Calculated properties

orthorhombic Fe2PtPdNi4 (Amm2) (uniaxial [001] strain of -1%) was studied in GGA-PBEsol, where its calculated bandgap equals 0.00 eV. monoclinic Ta3NbO10 (Cm) ((100) plane strained biaxially by -0.75%) was studied in GGA-PBEsol, where its strain energy per atom equals 1.844 meV atom⁻¹ and its average in-plane stress (tensile positive) equals -2.390 GPa. Within GGA-PBE, Cu3Au-type Pt3Zn (uniaxial [001] strain of +1%) is found to have a density of states within about 0.2 eV of the Fermi energy of 0.900 states/eV per atom, a strain energy per atom of 0.578 meV atom⁻¹ and a longitudinal stress in uniaxial tension (+) or compression (−) of 1.270 GPa. Within GGA-PBE, orthorhombic Pt2GeSi (Pmc21) (remark: doubtful: it includes the strain energy of another functional's geometry) is found to have a formation energy from the elements of -0.53 eV/atom. monoclinic Li4HgGeO4 (C2/m) (at a pressure of 3 GPa) was studied in GGA-PBE, where its volume per atom equals 10.9 A^3/atom. Within CHGNet 0.3.0 (machine-learned potential), hexagonal W6MoN7 (P-6m2) is found to have a volume per atom of 10.4 A^3/atom. monoclinic InAl3P4 (Pm) (at a pressure of 0.5 GPa) was studied in GGA-PBEsol, where its volume per atom equals 21.4 A^3/atom. Within LDA, monoclinic GeSi2N4 (P21/m) ((001) plane strained biaxially by +2%) is found to have a hole effective mass (harmonic mean over directions) of 1.068 m₀, a strain energy per atom of 11.20 meV atom⁻¹ and an average in-plane stress (tensile positive) of 8.172 GPa. monoclinic InGaPSb (Pm) was studied in GGA-PBE, where its volume per atom equals 28.2 A^3/atom. Li4AuCuSb2 (R3m) (+1% biaxial strain in the (0001) plane) was studied in PBE0, where its calculated bandgap equals 1.13 eV. Within LDA, cubic NaAg3Li4S4 (P-43m) is found to have a volume per atom of 17.0 A^3/atom. monoclinic Sr2HfRuO6 (C2/m) ((001) plane strained biaxially by +1.5%) was studied in MACE-MPA-0 (machine-learned potential), where its strain energy per atom equals 4.221 meV atom⁻¹ and its average in-plane stress (tensile positive) equals 3.396 GPa. Within GGA-PBE, a nanosheet of SnBiSbTe4 is found to have a calculated minimum direct band gap of 0.831 eV. Within SevenNet-l3i5+D3(BJ) (machine-learned potential), aluminate sodalite Ca4Al6O12S is found to have a bulk modulus K of 92 GPa. Within TPSS, monoclinic In3AlN4 (Cm) (remark: doubtful: the gap is so narrow that the bands may be inverted) is found to have a hole effective mass (harmonic mean over directions) of 0.120 m₀. Within GW (G0W0@PBE), calcite-type GaBO3 (R-3c) is found to have a calculated minimum direct band gap of 6.039 eV. hexagonal InSb (P-6m2) was studied in GGA-PBE, where its volume per atom equals 27.3 A^3/atom. Experiment gives InSb (F-43m) a volume of 33.85 Å³/atom (diffraction). Within r²SCAN, rhombohedral Mg2Cd3Te5 (R3m) is found to have a conduction-band effective mass of 0.13 m₀. rhombohedral BiRu2AsO6 (R3) was studied in MACE-MPA-0 (machine-learned potential) (remark: doubtful: it relaxed to a cell whose proportions differ from the given one's by over 8%), where its volume per atom equals 12.8 A^3/atom. Within GGA-PBEsol, tetragonal PbZrO3 (P4mm) ((001) plane strained biaxially by +2%) is found to have a volume per atom of 14.7 A^3/atom. In the lab, unstrained PbZrO3 (Pbam) shows a volume of 14.25 Å³/atom (300 K, diffraction). matlockite PbFCl (ε = -4.5% along [001], all other strain components zero) was studied in GGA-PBEsol (remark: without LO-TO splitting), where its maximum zone-center phonon frequency (no LO-TO splitting) equals 303 cm^-1. fluorite TiO2 (Fm-3m) was studied in GGA-PBEsol, where its calculated minimum direct band gap equals 1.795 eV. Experiment gives TiO2 (anatase, I41/amd) a smallest direct gap of 3.5 eV. A nanosheet of CaH2O2 (strained +0.75% along both in-plane axes) was studied in revPBE+D3(BJ), where its calculated bandgap equals 3.72 eV. Within GGA-PBE, Mg3ZnO4 (R-3m) is found to have a calculated bandgap of 3.11 eV. Within GGA-PBE, HfZrGe2 (Pmmn) is found to have a crystal density of 8.982 g/cm3, a mean nearest-neighbour (NN) spacing of 2.754 Å, a unit cell dimension a of 3.967 Å, a cell length b of 7.629 Å, a unit-cell parameter c of 5.069 Å and a Zr-site bond length averaged over the 12 nearest neighbours of 3.051 Å. Within r²SCAN+rVV10, Pb2HfTiO6 (P4mm) is found to have a hole effective mass (harmonic mean over directions) of 0.542 m₀, a modulus of rigidity (Hill average) of 57.25 GPa, an aggregate Young's modulus Y (VRH) of 150.3 GPa, an elastic stiffness constant C11 of 278.4 GPa and an elastic stiffness constant C12 of 89.75 GPa. tetragonal Si5C4Ge (I-4) ((001) plane strained biaxially by +0.5%) was studied in HSE06@PBE, where its calculated bandgap equals 1.63 eV. monoclinic Ti2SnO6 (C2) ((001) plane strained biaxially by -1%) was studied in rigid-ion Morse (force field), where its average in-plane stress (tensile positive) equals -0.408 GPa. Within GFN1-xTB (tight binding), Ga6P5As (R3) is found to have an elastic stiffness constant C44 of 30.76 GPa. Within PBE+D3(BJ), 1T-PtSe2 (P-3m1) ((0001) plane strained biaxially by -2%) is found to have a lowest optical phonon frequency at Γ (imaginary shown as negative) of 164.0 cm^-1. A nanosheet of MoW3Se8 (strained +3% along both in-plane axes) was studied in r²SCAN, where its strain energy per atom equals 25.26 meV atom⁻¹ and its mean in-plane 2D stress (positive = tensile) equals 4.082 N/m. HfZrWMo3 (R3m) (+3% biaxial strain in the (0001) plane) was studied in GGA-PBE, where its density of states within about 0.2 eV of the Fermi energy equals 0.520 states/eV per atom.